First-principles data

Zr4Al5C7 in P63/mmc was studied in r²SCAN+rVV10, where its volume equals 12.0 A^3/atom.

Within r²SCAN, tetragonal Pd5Ag2Au5 in P-4m2 is found to have a volume of 16.3 A^3/atom.

rhombohedral Th2N in R-3m was studied in GGA-PBEsol, where its volume equals 22.3 A^3/atom.

rhombohedral NaGaGeAs2 in R3m was studied in r²SCAN+rVV10, where its volume equals 22.8 A^3/atom.

Within r²SCAN, NbAl6 in R-3 is found to have a volume of 16.2 A^3/atom.

Within r²SCAN+rVV10, orthorhombic Cs3In2BiAs2 in Cmce is found to have a volume of 38.5 A^3/atom.

cubic NiHf2S4 in Fd-3m was studied in r²SCAN, where its volume equals 19.0 A^3/atom.

cubic Cs6CdPb8 in Pa-3 was studied in r²SCAN+rVV10, where its volume equals 51.8 A^3/atom.

Within HSE, tetragonal ZnGa2GeP4 in I-42m is found to have a volume of 20.2 A^3/atom.

orthorhombic PdSeS in P2_12_12_1 was studied in vdW-DF3-opt2, where its volume equals 20.2 A^3/atom.

Within r²SCAN, GaCr12N6 in R-3 (no spin) is found to have a volume of 9.6 A^3/atom.

Within HSE, trigonal CdInPS in P3m1 is found to have a volume of 23.7 A^3/atom.

Within r²SCAN, orthorhombic LaBO3 in Cmcm is found to have a volume of 13.4 A^3/atom. In the lab, LaBO3 (Pnma) shows a volume of 12.52 Å³/atom (diffraction).

Within r²SCAN+rVV10, Ga2GeTe in I-42d is found to have a volume of 26.1 A^3/atom.

triclinic BeZn8As6 in P-1 was studied in r²SCAN, where its volume equals 19.6 A^3/atom.

Within GGA-PBEsol, orthorhombic Ir4BeSi2 in Pnma is found to have a volume of 12.5 A^3/atom.